Within r2SCAN+D3(BJ), Al1 N2 P1 in P3m1 is found to have a DOS near E_F (about ±0.4 eV) of 0.150 states/eV per atom.
nickel phosphorus trisulfide in C2/m was studied in PBEsol+U, where its maximum spin magnetic moment on a single atom equals 1.362 μ_B. As measured, it has an ordered moment of 1.05 μB (monoclinic layered honeycomb, for Ni, quoted from earlier experiment).
the strontium zirconium tin oxide Sr₂ZrSnO₆ in I4/m was studied in DFT-PBEsol, where its CBM effective mass equals 0.52 m_e.
Within DFT (r2SCAN), a 2D slab of Nb1 O1 Te1 (remark: doubtful) is found to have an E_vac − E_F of 4.5 eV.